DFT results

At the hybrid DFT (HSE06) level, MoN (space group P6₃/mmc) (uniaxial strain ∥ [0001]: +0.75%) shows a computed VBM–CBM gap of 0.0 eV. As measured, unstrained MoN (hexagonal, ordered, P63mc) has a band gap of 0 eV (a metal, no gap).
According to DFT (r2SCAN), Mg2Y3In (space group P-3m1) has a computed VBM–CBM gap of 0.0 eV.
According to evGW0@r2SCAN, CaAg₂GeS₄ (space group I222) (uniaxial strain ∥ [100]: +1.5%) has a computed VBM–CBM gap of 1.4 eV.
At the DD-r2SCANH level, NaAlSe₂ (space group I4/mcm) shows a computed VBM–CBM gap of 4.0 eV.
According to DFT-PBEsol, fluorite CaF₂ has a computed VBM–CBM gap of 7.2 eV. As measured, CaF2 (Fm-3m) has an optical gap of 11.11 eV (single crystal, synchrotron normal-incidence reflectance).
At the Hartree-Fock level, c-Zr₃N₄ shows a computed VBM–CBM gap of 8.6 eV. Experiment gives Zr3N4 (I-43d) a band gap of 1.6 eV (cubic (c-Zr3N4)).
At the r2SCAN+rVV10 level, Ba3SnO (space group Imma) shows a computed VBM–CBM gap of 0.0 eV.
According to hybrid DFT (HSE06), Mn₂C (space group I4/mcm) (lattice fixed to that of Mn₂B) has a computed VBM–CBM gap of 0.0 eV.
At the OFR2 level, FePd (space group I4₁/amd) shows a computed VBM–CBM gap of 0.0 eV.
According to HSE12s, Mn3Co4Ru2Bi3 (space group Imm2) has a computed VBM–CBM gap of 0.0 eV.
According to hybrid DFT (HSE06), BaTa₂O₆ (space group Pbam) has a computed VBM–CBM gap of 4.5 eV. In the lab, BaTa2O6 (orthorhombic) shows a band gap of 4.1 eV.
According to DFT (r2SCAN), Co₂MnFe (space group P4/mmm) has a computed VBM–CBM gap of 0.0 eV.